First-principles data

Calculations on a disordered solid solution of YCr0.75Ti0.25O3 [#62] with r2SCAN+U yield a V/N of 11.1 Å3/atom.
With r2SCAN, we obtain for SrIr2P2 [#154] a V/N of 18.6 Å3/atom.
Calculations on a random alloy of Ca0.892Mg0.108O [Fm-3m] with r2SCAN yield a V/N of 13.3 Å3/atom.
With r2SCAN+rVV10, we obtain for Ta4SeS [#99] a V/N of 17.9 Å3/atom.
With r2SCAN, we obtain for a disordered solid solution of Sr0.5Y0.5Ge [#63] a V/N of 25.5 Å3/atom.
Calculations on a disordered solid solution of CuGa0.5Sc0.5O2 [#166] with r2SCAN yield a V/N of 11.8 Å3/atom.
With r2SCAN, we obtain for Cu2ScO4 [I41/a] a V/N of 9.9 Å3/atom.
Calculations on Zr8C5N3 [#166] with r2SCAN yield a V/N of 12.7 Å3/atom.
Calculations on a disordered solid solution of Ru0.067Zn0.933Se [#216] with r2SCAN (remark: Its Ru was calculated without spin, though such an ion may have a moment. In our three tests the state with spin was the lower, so these values may be a wrong state's) yield a V/N of 22.6 Å3/atom.
With r2SCAN, we obtain for Sc8CN3 [#166] a V/N of 16.3 Å3/atom.
Calculations on ZrNI [R-3m] with r2SCAN+rVV10 yield a V/N of 21.1 Å3/atom.
Calculations on a disordered solid solution of Cu2CdSnTe3.6Se0.4 [#121] with r2SCAN+rVV10 yield a V/N of 29.1 Å3/atom.
With r2SCAN, we obtain for ZnBe3Te4 [P-43m] a V/N of 24.1 Å3/atom.
With r2SCAN, we obtain for a disordered solid solution of Y0.375Gd0.625AlO3 [#62] a V/N of 10.3 Å3/atom.
Calculations on a disordered solid solution of BaSn0.524Ti0.476O3 [#221] with r2SCAN yield a V/N of 13.5 Å3/atom.
Calculations on a disordered solid solution of Al0.508Ni0.492 [#225] with r2SCAN yield a V/N of 12.3 Å3/atom.
Calculations on Ta3AlC2 [#194] with r2SCAN yield a V/N of 13.2 Å3/atom. When it is measured, the volume is 13.18 Å³/atom (293 K, diffraction).
With r2SCAN+rVV10, we obtain for Ca2NiZn [#160] a V/N of 26.3 Å3/atom.
With r2SCAN, we obtain for a disordered solid solution of Lu1.792La0.208O3 [#206] a V/N of 14.3 Å3/atom.
With r2SCAN, we obtain for Sc5SiSe5 [#12] a V/N of 22.0 Å3/atom.
Calculations on Gd2V2O7 [#227] with r2SCAN+U yield a V/N of 11.7 Å3/atom.
Calculations on boron thiophosphate (BPS4) [#23] with r2SCAN+rVV10 yield a V/N of 21.7 Å3/atom. Experiment gives BPS4 (I222) a volume of 22.15 Å³/atom (diffraction).
Calculations on TlCu4S3 [#123] with r2SCAN yield a V/N of 17.5 Å3/atom.
With r2SCAN, we obtain for chalcopyrite CuBSe2 [I-42d] a V/N of 16.9 Å3/atom.